Computed values

At the PBEsol level, the Cu-Zn-Ga compound Cu9ZnGa2 [P4/mmm, tetragonal] shows a ΔE_f of -0.11 eV per atom.

According to HSE06, the Pd-Cu compound PdCu4 [Immm, orthorhombic] has a ΔE_f of -0.10 eV per atom.

According to BEEF-vdW, ordered Mg0.875Zn0.125 [P-6m2, hexagonal] ([1-100] axis strained uniaxially by +1%) has an atomic volume of 21.9 Å^3/atom.

According to MS-PBEl, the lanthanum lutetium selenide La6LuSe8 [Fm-3m, cubic] has a ΔE_f of -2.00 eV per atom.

At the r2SCAN level, the Co-Pt-Ni compound Co4Pt3Ni [Immm, orthorhombic] shows an atomic volume of 12.7 Å^3/atom.

At the PBEsol level, the Co-Pt-Cu compound CoPt2Cu5 [I4/mmm, tetragonal] (using the CoPt2Ni5 cell parameters) (remark: doubtful) shows a total magnetic moment per atom of 0.17 μB per atom.

According to rev-vdW-DF2, ordered WVS2.5Te1.5 [Pm, monoclinic] (under biaxial strain of -2.25% in the (100) plane) has an atomic volume of 20.0 Å^3/atom.

According to WC, the Ba-Pt-Pb compound BaPtPb [P213, cubic] (remark: doubtful: the average over energy may be far from the value at the Fermi level itself, and can even change the other way) has a density of states within about 0.4 eV of the Fermi energy of 0.412 states/eV per atom.

At the PBEsol level, the Ti-Pd compound Ti4Pd [I4/mmm, tetragonal] shows an atomic volume of 15.9 Å^3/atom.

According to PET-OMAD-S (machine-learned potential), the Ti-Al compound TiAl6 [C2/m, monoclinic] has an atomic volume of 16.1 Å^3/atom.

Experimentally, unstrained VSi2 (P6422) has a volume of 12.82 Å³/atom (diffraction). At the PBEsol level, C40 vanadium disilicide [P6222, hexagonal] ([0001] axis strained uniaxially by -2%) shows an atomic volume of 12.3 Å^3/atom.

At the MACE-MPA-0 (machine-learned potential) level, Cd3GeO [Pm-3m, cubic] shows a Hill shear modulus of 4.15 GPa, a Hill-averaged Young's modulus of 12.26 GPa, a C11 of 113.3 GPa, a C12 of 83.15 GPa, a C44 of 1.03 GPa and a Poisson's ratio from the Hill-averaged bulk and shear moduli of 0.478.